Task: estimate the BEEF-vdW result for Ge2 Hf3 (space group P4/mbm).
Answer: V/N 19.0 Å³/atom

Q: What does HSE06+D3 give for rock-salt NaBr (space group Fm-3m)?
A: The V/N is 24.8 Å³/atom.
Experimentally, it has a volume of 26.64 Å³/atom (diffraction).

Task: estimate the rev-vdW-DF2 result for Ba2YCu3O7 (space group Pmmm).
Answer: V/N 13.3 Å³/atom
Experimentally, it has a volume of 13.24 Å³/atom (diffraction).

Q: What does PBE+D3 give for HoAu2 (space group I4/mmm)?
A: The V/N is 20.1 Å³/atom.
In the lab, it shows a volume of 20.15 Å³/atom (diffraction).

Task: estimate the DFT-PBE result for demicheleite-(Br) (BiSBr) (remark: it relaxed far from the starting structure).
Answer: V/N 32.1 Å³/atom
When BiSBr (Pnma) is measured, the volume is 26.00 Å³/atom (diffraction).

Q: What does r2SCAN+rVV10 give for Ag3 Ba4 Ge20 (space group Pm$\bar{3}$n)?
A: The V/N is 23.5 Å³/atom.
Experiment gives it a volume of 23.59 Å³/atom (diffraction).

Q: What does vdW-DF3-opt2 give for Au2HfAl (space group Fm-3m)?
A: The V/N is 17.7 Å³/atom.

Q: What does optB86b-vdW give for rock-salt ScN (space group Fm-3m)?
A: The V/N is 11.3 Å³/atom.
Experiment gives it a volume of 10.94 Å³/atom (diffraction).